formula  symmetry  case  functional  result  expt.
orthorhombic PrFeO3  -  -  r2SCAN+U  ΔE_f -2.78 eV/atom  formation enthalpy = -1365 kJ/mol (compiled experimental thermochemistry)
Pr4FeSn8(001) surface  Pmm2, #25  -  r²SCAN  E_surf 0.93 J/m^2  -
ZrTiSb  I4/mmm, #139  no spin  r²SCAN  K_0 123 GPa  -
LaRhPdGe2  P4/nmm, #129  -  r2SCAN, harmonic  r2SCAN wavenumber of the lowest Γ-point optical phonon (negative when imaginary) 66 cm^-1; max. phonon frequency at q = 0 (r2SCAN, without NAC) 234 cm^-1; r2SCAN minimum phonon frequency ω_min over cell-doubling modes (< 0 if imaginary) 41 cm^-1; frequency of the most unstable phonon mode from r2SCAN (negative, or 0 if all modes are stable) 0 cm^-1; highest phonon frequency calculated with r2SCAN 236 cm^-1; mean phonon wavenumber at the r²SCAN level 143 cm^-1  -
ScAuPb  F-43m  -  the relaxation of a second structure type (r2SCAN)  E_g(ZrBeSi-type) − E_g(original phase) at the DFT level -0.15 eV; ΔV/V for the transformation to the ZrBeSi structure type -7.3 %  -
cubic Laves phase LuCo2  Fd-3m, #227  -  r²SCAN  computed band gap 0.00 eV  band gap = 0 eV (a metal, no gap)
BaLaF5  C2/c, #15  -  r²SCAN  shear elastic modulus 17 GPa; E-modulus 47 GPa  -
Ni6O7  P-1  -  HSE  computed band gap 1.91 eV  -
Ba4Nd2Cu6O13  Fmmm  -  r²SCAN  mass density 6.56 g/cm³; E_compound − E_competing phases 3 meV/atom  -
Magnéli phase V5O9  -  -  HSE  computed minimum direct energy gap 1.58 eV; mass density 4.67 g/cm³; E_compound − E_competing phases 12 meV/atom  band gap = 0.2 eV
Co3GaGe2  P6/mmm, #191  -  r²SCAN  K_0 145 GPa  -
D022 TaNi3  I4/mmm  -  derived from the RPA on the volume (on r2SCAN's orbitals)  RPA mass density 12.08 g/cm³  -
ordered Ga0.25Al0.75N  Pm, #6  -  r²SCAN  atomic volume 10.7 Å^3/atom  -
LaOsSi2  P21/m  -  r²SCAN  atomic volume 19.3 Å^3/atom  -
Mg3FeO4  I4/mcm, #140  -  r2SCAN+U  energy of the lowest non-ferromagnetic order relative to the ferromagnetic state -75 meV per magnetic atom  -
CaMg7Si8O24  P1, #1  -  HSE  computed band gap 6.72 eV  -